Computed values

In₂Ga₃As₂Bi₃ (space group Imm2) by r2SCAN → D_calc 6.615 g/cc, ⟨dNN⟩ 2.667 Å, length of lattice vector a 4.404 Å, lattice parameter b 4.415 Å, c 31.39 Å, average distance from the Bi site to its 4 nearest neighbors 2.773 Å
CI3F3Ge (space group C2/m) by HSE06+D3 → D_calc 3.380 g/cc, ⟨dNN⟩ 1.860 Å, length of lattice vector a 13.75 Å, lattice parameter b 10.26 Å, c 7.316 Å, angle β between the conventional lattice vectors a and c 95.72 degrees
MgAg5P (space group P4/mmm) by r2SCAN → D_calc 7.838 g/cc, ⟨dNN⟩ 2.692 Å, length of lattice vector a 4.247 Å, c 6.986 Å, average Ag-site bond length (first coordination sphere) 2.805 Å
Li₂AlGaSe₂Te₂ (space group P1) by PBEsol → D_calc 4.164 g/cc, ⟨dNN⟩ 2.469 Å, length of lattice vector a 7.179 Å, lattice parameter b 7.263 Å, c 8.502 Å, average distance from the Al site to its 4 nearest neighbors 2.542 Å
TiCoP (space group F4̄3m) by PBEsol → D_calc 5.848 g/cc, ⟨dNN⟩ 2.333 Å, length of lattice vector a 5.389 Å, average distance from the P site to its 4 nearest neighbors 2.333 Å
Cr₇Si (space group I4/mmm) by r2SCAN → D_calc 7.247 g/cc, ⟨dNN⟩ 2.409 Å, length of lattice vector a 3.998 Å, c 11.24 Å, average distance from the Cr site to its 8 nearest neighbors 2.441 Å
Pd4Ag2ZnGa (space group P4/mmm) by r2SCAN → D_calc 10.70 g/cc, ⟨dNN⟩ 2.654 Å, length of lattice vector a 4.140 Å, c 7.035 Å, average distance from the Ga site to its 12 nearest neighbors 2.700 Å
Heusler Co₂FeIn by r2SCAN → D_calc 9.140 g/cc, ⟨dNN⟩ 2.573 Å, length of lattice vector a 5.941 Å, average distance from the In site to its 8 nearest neighbors 2.573 Å [expt.: a = 5.716 Å (diffraction)]
Fe3IrN (space group Pm-3m) by PBEsol → D_calc 11.61 g/cc, ⟨dNN⟩ 2.040 Å, length of lattice vector a 3.767 Å, average distance from the Fe site to its 2 nearest neighbors 1.883 Å
bismuth bromide (BiBr₃) (space group R3̄) by HSE06+D3 → D_calc 4.982 g/cc, ⟨dNN⟩ 2.859 Å, length of lattice vector a 7.226 Å, c 19.84 Å, average distance from the Bi site to its 6 nearest neighbors 2.872 Å [expt.: BiBr3 (P21/c): density = 5.72 g/cm³ (298 K)]
CsZn₄N₂As (space group P4/mmm) by PBEsol → D_calc 6.027 g/cc, ⟨dNN⟩ 2.312 Å, length of lattice vector a 3.763 Å, c 9.678 Å, average distance from the N site to its 4 nearest neighbors 2.078 Å
MgNb₂C (space group R3m) by r2SCAN → D_calc 5.751 g/cc, ⟨dNN⟩ 2.413 Å, length of lattice vector a 3.143 Å, c 22.49 Å, average distance from the Nb site to its 3 nearest neighbors 2.178 Å
Ti₂WHf₃ (space group P4/mmm) by r2SCAN → D_calc 11.59 g/cc, ⟨dNN⟩ 2.912 Å, length of lattice vector a 3.297 Å, c 10.75 Å, average Hf-site bond length (first coordination sphere) 3.082 Å
Cu₂CdSiTe₄ (space group Aem2) by r2SCAN → D_calc 5.703 g/cc, ⟨dNN⟩ 2.571 Å, length of lattice vector a 8.580 Å, lattice parameter b 8.728 Å, c 12.10 Å, average distance from the Si site to its 4 nearest neighbors 2.597 Å [expt.: Cu2CdSiTe4 (stannite, I-42m): density = 5.86 g/cm³ (300 K, X-ray)]
Pt₃CoGe₄ (space group Pm) by r2SCAN → D_calc 12.54 g/cc, ⟨dNN⟩ 2.428 Å, length of lattice vector a 5.561 Å, lattice parameter b 3.640 Å, c 6.113 Å, angle β between the conventional lattice vectors a and c 90.16 degrees
Si₂H₆Zn (space group P2₁/c) by r2SCAN+D3(BJ) → D_calc 1.861 g/cc, ⟨dNN⟩ 1.589 Å, length of lattice vector a 4.388 Å, lattice parameter b 7.556 Å, c 7.793 Å, angle β between the conventional lattice vectors a and c 118.2 degrees
La3B2C2O2 (space group C2/m) by r2SCAN → D_calc 6.142 g/cc, ⟨dNN⟩ 1.873 Å, length of lattice vector a 12.80 Å, lattice parameter b 3.692 Å, c 6.488 Å, angle β between the conventional lattice vectors a and c 119.3 degrees
Pd4In3Sn3 (space group P3m1) by r2SCAN → D_calc 8.762 g/cc, ⟨dNN⟩ 2.727 Å, length of lattice vector a 4.263 Å, c 13.56 Å, average distance from the Pd site to its 8 nearest neighbors 2.780 Å
rubidium hexafluoroiridate(V) (RbIrF₆) (space group R3̄m) by r2SCAN → D_calc 5.021 g/cc, ⟨dNN⟩ 2.029 Å, length of lattice vector a 7.742 Å, c 7.486 Å, average distance from the Rb site to its 12 nearest neighbors 2.994 Å
Ga₂TeSe (space group P6̄m2) by HSE06+D3 → D_calc 5.135 g/cc, ⟨dNN⟩ 2.507 Å, length of lattice vector a 3.923 Å, c 33.58 Å
MnPtAu₂ (space group P4/mmm) by PBEsol (remark: not the ground state) → D_calc 16.97 g/cc, ⟨dNN⟩ 2.807 Å, length of lattice vector a 3.969 Å, c 3.999 Å, average distance from the Au site to its 12 nearest neighbors 2.814 Å
Ag₃TlGa₂Te₆ (space group I4̄) by r2SCAN → D_calc 6.157 g/cc, ⟨dNN⟩ 2.700 Å, length of lattice vector a 6.425 Å, c 37.45 Å, average distance from the Te site to its 4 nearest neighbors 2.759 Å
Hf2FeSi (space group I-4m2) by r2SCAN (remark: doubtful: the cells may be in different spin or electronic states, so their differences needn't come from the stated change) → D_calc 11.07 g/cc
VFe (space group P4/mmm) by PBEsol → D_calc 7.560 g/cc, ⟨dNN⟩ 2.445 Å, length of lattice vector a 2.445 Å, c 3.923 Å, average distance from the Fe site to its 12 nearest neighbors 2.558 Å